Calculated properties

We ran TASK on post-perovskite magnesium metagermanate in Cmcm (-1% biaxial strain in the (001) plane) and found that its effective mass of electrons is 0.37 m0.
When Zn3InBiSe6 in R3 is calculated with HSE, the enthalpy of formation is -0.6 eV per atom.
When Nb2Fe3Co in P63/mmc is calculated with GGA-PBEsol, the enthalpy of formation is -0.2 eV per atom.
We ran HSE on TaZnPd6 in P-6m2 (remark: doubtful: it includes the strain energy of another functional's geometry) and found that its enthalpy of formation is -0.6 eV per atom.
We ran TPSS on ordered Sn0.375Ge0.4375Si0.1875 in Pm (remark: doubtful: it includes the strain energy of another functional's geometry) and found that its enthalpy of formation is 0.1 eV per atom.
We ran r²SCAN+rVV10 on ordered PbSe0.5Te0.5 in Cm and found that its enthalpy of formation is -0.5 eV per atom.
We ran GGA-PBEsol on Ru3Ag2Mn7 in P3m1 and found that its magnetic moment per atom is 0.1 μB per atom.
When B3 beryllium selenide (-1% biaxial strain in the (111) plane) is calculated with WC, the calculated bandgap is 2.4 eV. When unstrained BeSe (F-43m) is measured, the band gap is 4.0 eV.
When LiLuS2 in R-3m (-4.5% biaxial strain in the (0001) plane, other dimensions held) is calculated with DD-r²SCANH, the calculated lowest direct bandgap is 4.333 eV.
We ran rVV10 on delta-Sb2Te and found that its V/N is 34 A^3/atom.
We ran HSE on Zr2N2O in I4/mmm (remark: doubtful) and found that its effective mass of electrons is 0.35 m0.
When beta-tellurium dioxide (-1.6% uniaxial strain along [001]) is calculated with HSE06+D3, the calculated bandgap is 3.4 eV. Experimentally, unstrained TeO2 (Pbca) has an optical gap of 3.7 eV (optical absorption).
When BaNiO3 in P63mc (+2% biaxial strain in the (10-10) plane) is calculated with DD-PBE0, the calculated lowest direct bandgap is 3.040 eV.
We ran OFR2 on InPSTe2 in Imm2 (at 0.5 GPa) (remark: doubtful) and found that its DOS near EF (about ±0.2 eV) is 0.351 states/eV per atom.
We ran GW (G₀W₀@r²SCAN) on COS in R3m (at 4.5 GPa) and found that its calculated lowest direct bandgap is 7.691 eV.
When ScAuSn in P-6m2 is calculated with HSE (remark: doubtful: it includes the strain energy of another functional's geometry), the energy relative to the P-62m phase is 10.41 meV per atom.